First-principles data

Crystal & Symmetry & Case & Method & Result & experiment \\
\hline
θ-Al2O3 & - & ε_biax = +2% in the (001) plane, all other strains zero & HSE06 & calculated minimum direct band gap 6.426 eV & unstrained Al2O3 (alpha (corundum), R-3c): optical gap = 8.7 eV (optical absorption) \\
Ca2RbCsAs2 & P4mm, tetragonal & - & HSE06 & calculated minimum direct band gap 2.245 eV; hole effective mass m_h* harmonically averaged over directions 0.989 m_e & - \\
wurtzite ZnS & - & +2.25% [0001]/[11-20] shear strain & DD-r2SCANH & calculated minimum direct band gap 3.883 eV & unstrained ZnS (2H, P63mc): band gap = 3.91 eV (2 K, gap at Gamma) \\
PSF3 & Pmn2_1, orthorhombic & at 1 GPa & optPBE-vdW & calculated minimum direct band gap 4.349 eV & - \\
BaSiF6 & Fm-3m, cubic & - & HSE06 & calculated minimum direct band gap 9.070 eV & - \\
Zn5HgS4Te2 & R3, rhombohedral & +4.5% [11-20]/[0001] shear strain & MS0 & calculated minimum direct band gap 0.887 eV & - \\
B4 MgSe & - & +2.4% (10-10) biaxial strain & RS-DDH & calculated minimum direct band gap 3.882 eV & unstrained MgSe (zinc blende, F-43m): band gap = 4.05 eV (300 K) \\
HgLiFrS2 & I-4m2, tetragonal & +1.5% [110]/[001] shear strain & HSE06 & calculated minimum direct band gap 2.062 eV & - \\
BiLiSr & P-6m2, hexagonal & - & evGW0@r2SCAN & calculated minimum direct band gap 1.304 eV & - \\
NaCl-type SrO & - & ε_[111] = -0.8%, uniaxial & rev-vdW-DF2 & calculated minimum direct band gap 3.473 eV & SrO (Fm-3m): smallest direct gap = 5.79 eV (at X, at an unstated temperature, by optical measurements, on a single crystal) \\
PbCuAsO4 & P-1, triclinic & - & LDA & calculated minimum direct band gap 2.049 eV & - \\
AlGa4P4As & Imm2, orthorhombic & ε_biax = +1.6% in the (010) plane, all other strains zero & DD-r2SCANH & calculated minimum direct band gap 2.203 eV & - \\
CsTlIn2Br4 & P2/m & on the lattice of CsTlIn2I4 & MS2 & calculated minimum direct band gap 2.761 eV & - \\
Al6Si5 & R-3c & -2.4% biaxial strain in the (0001) plane & HSE06 & calculated minimum direct band gap 1.270 eV; elastic strain energy 12.17 meV atom⁻¹; mean in-plane stress σ_∥ (positive = tensile) -4.334 GPa & - \\
rock-salt GaN & Fm-3m, cubic & - & DSH & calculated minimum direct band gap 4.303 eV & GaN (hexagonal, P63mc): band gap = 3.4 eV \\
HgRb2SiSe4 & I-42m, tetragonal & constrained to the K2HgSiSe4 lattice & BLYP & calculated minimum direct band gap 1.831 eV & - \\
NbPtGa & F-43m & - & TPSSh & calculated minimum direct band gap 0.980 eV & - \\
alpha-FeBiO3 & - & uniaxially strained by -1.5% along [0001], zero transverse strain & DD-PBE0 & calculated minimum direct band gap 1.986 eV; largest on-site spin moment 3.876 μ_B & unstrained FeBiO3 (R3c): ordered moment = 3.8 μB (for Fe, approximate) \\
Sc2SnSe4 & R-3m, rhombohedral & - & HSE06 & calculated minimum direct band gap 1.588 eV; hole effective mass m_h* harmonically averaged over directions 0.617 m_e & - \\
Mo2SSe2Te & Pm & +2% biaxial strain in the (001) plane, other dimensions held & HSE06+D3 & calculated minimum direct band gap 1.750 eV; elastic strain energy 11.03 meV atom⁻¹; mean in-plane stress σ_∥ (positive = tensile) 4.282 GPa & - \\
AgBa2As & R-3m, rhombohedral & - & HLE16 & calculated minimum direct band gap 1.532 eV & - \\
ZnPb3S3Te & R3m, rhombohedral & - & TASK & calculated minimum direct band gap 2.393 eV & - \\
Ga3InP2Sb2 & P-4m2, tetragonal & -2% (001) biaxial strain & r2SCANh & calculated minimum direct band gap 0.870 eV & - \\
SnSi3 & P3m1 & at 1 GPa & TASK & calculated minimum direct band gap 0.828 eV & - \\